Simulation summary

Q: What does r²SCAN give for Ca6SiO8 (Fm-3m)?
A: The K0 is 121 GPa.

Q: What does r²SCAN give for the ruthenium hafnium germanide Ru2HfGe (Fm-3m, #225)?
A: The mean atomic volume is 15.0 Å³ per atom.

Q: What does r²SCAN give for the potassium copper thorium sulfide K2Cu2ThS4 (C2/m, #12)?
A: The K0 is 41 GPa.

Task: estimate the r2SCAN+rVV10 result for a SbS2(21-2) slab (P2_1, #4).
Answer: E_surf 0.30 J m-2

Task: estimate the HSE06+D3 result for ErOBr (P4/nmm).
Answer: mean atomic volume 18.9 Å³ per atom

Q: What does r²SCAN give for the lanthanum indium oxide LaInO3 (P6_3cm, #185)?
A: The shear modulus G is 53 GPa and the Young's modulus E is 142 GPa.

Q: What does HSE06 give for the lanthanum tungsten oxide La2W2O9 (P-1, #2)?
A: The a-axis lattice thermal conductivity at 300 K (BTE, HSE06) is 2.16 W/(m·K), the bb component of the lattice thermal conductivity tensor at 300 K (BTE with HSE06 force constants) is 1.74 W/(m·K), the BTE-predicted c-direction phonon thermal conductivity κph at 300 K in HSE06 is 1.88 W/(m·K), the mean free path above which phonons carry half of the heat at 300 K (Boltzmann transport, HSE06) is 13.3 nm, the HSE06-BTE average κ_lat at 300 K with no isotope scattering is 1.96 W/(m·K) and the four-phonon scattering fraction for heat-carrying phonons at 300 K (BTE, HSE06) is 6.0 %.

Q: What does r2SCAN's bands fitted to HSE06's (with spin-orbit coupling) give for SiTeS (P2_1/c, #14)?
A: The HSE06+SOC band gap of the bands used is 2.63 eV.

Q: What does perturbation theory (r2SCAN) give for the silver gallium telluride AgGa5Te8 (P-42m, #111)?
A: The ion-clamped dielectric constant passed to AMSET is 10.0.

Q: What does r²SCAN give for the barium niobium oxide Ba3Nb5O15 (P4/mbm, #127)?
A: The formation energy from the elements is -3.12 eV atom⁻¹.

Q: What does r²SCAN give for the nickel iridium silicide NiIrSi (F-43m, #216)?
A: The mean atomic volume is 13.4 Å³ per atom.

Q: What does Boltzmann equation in r2SCAN+U give for the copper nickel manganese oxide CuNiMnO4 (Imma, #74) (remark: without scattering by spins)?
A: The ratio of maximum to minimum directional lattice thermal conductivity at 300 K from the Boltzmann transport equation with r2SCAN+U is 2.22, the r2SCAN+U BTE phonon thermal conductivity κph in the direction of poorest heat conduction at 300 K is 4.11 W/(m·K), the directionally averaged κL at 300 K (BTE, r2SCAN+U) is 6.35 W/(m·K) and the r2SCAN+U direction-averaged lattice thermal conductivity κL for 20 nm grains at 300 K is 3.13 W/(m·K).

Q: What does r²SCAN give for the tantalum gallium carbide Ta4GaC2 (Cmcm, #63)?
A: The D_calc is 14.16 g/cm3, the decomposition energy (negative if stable) is 63 meV atom⁻¹, the crystal binding energy relative to isolated atoms is 7.69 eV atom⁻¹ and the N(EF) is 0.37 per eV per atom.

Task: estimate the r2SCAN+U result for delafossite CuFeO2 (R-3m).
Answer: mean atomic volume 11.4 Å³ per atom
In the lab, it shows a volume of 11.41 Å³/atom (diffraction).

Task: estimate the r2SCAN+U, at 300 K with vibrations result for the hafnium vanadium oxide HfVO4 (C2/m, #12).
Answer: V(300 K) from r2SCAN+U including phonons 13.05 Å³ per atom

Q: What does r2SCAN+D4 give for zircon-type VLuO4 (I4_1/amd, #141)?
A: The largest longitudinal-mode acousto-optic figure of merit is 3.42 10⁻¹⁵ s³/kg, the maximum n⁷p²/(ρv) for Brillouin scattering is 207.2 10⁻⁹ m² s/kg, the dn_avg/dP is 3.31 10⁻³ per GPa and the max. stress optical coefficient (SOC) is 13.1 per TPa.

Q: What does HSE06 give for rock-salt NaBr?
A: The calculated smallest direct gap is 5.50 eV.
Experimentally, it has a band gap of 7.1 eV.

Q: What does r²SCAN give for the (11-20) facet of scandium manganese silicide ScMn6Si6 (P6/mmm, #191)?
A: The E_surf is 1.93 J m-2.

Q: What does r²SCAN give for the iron aluminum silicide Fe3AlSi2 (P4/mmm, #123)?
A: The net magnetization is 0.00 Bohr magnetons per atom.

Q: What does r²SCAN give for the calcium zinc oxide CaZn7O8 (P3m1, #156)?
A: The D_calc is 5.24 g/cm3, the decomposition energy (negative if stable) is 39 meV atom⁻¹ and the crystal binding energy relative to isolated atoms is 3.99 eV atom⁻¹.

Task: estimate the r2SCAN+rVV10 result for Zr2PSe2 (R-3m, #166).
Answer: D_calc 5.50 g/cm3, decomposition energy (negative if stable) 5 meV atom⁻¹, crystal binding energy relative to isolated atoms 5.75 eV atom⁻¹ and N(EF) 0.30 per eV per atom

Q: What does r²SCAN give for the calcium gallium nitride Ca3Ga2N4 (C2/c, #15)?
A: The D_calc is 4.27 g/cm3, the decomposition energy (negative if stable) is -36 meV atom⁻¹ and the crystal binding energy relative to isolated atoms is 4.39 eV atom⁻¹.
When it is measured, the density is 4.211 g/cm³ (α, monoclinic, X-ray density).

Q: What does Meep, on r2SCAN give for the zirconium zinc carbide Zr3Zn3C (Fd-3m, #227)?
A: The extinction ratio of the wire grid at 365 nm is 29.6 dB and the wire grid polarizer transmission (365 nm) is 65 %.

Task: estimate the r²SCAN result for Mg2SnGeN4 (Pc).
Answer: formation energy from the elements -0.61 eV atom⁻¹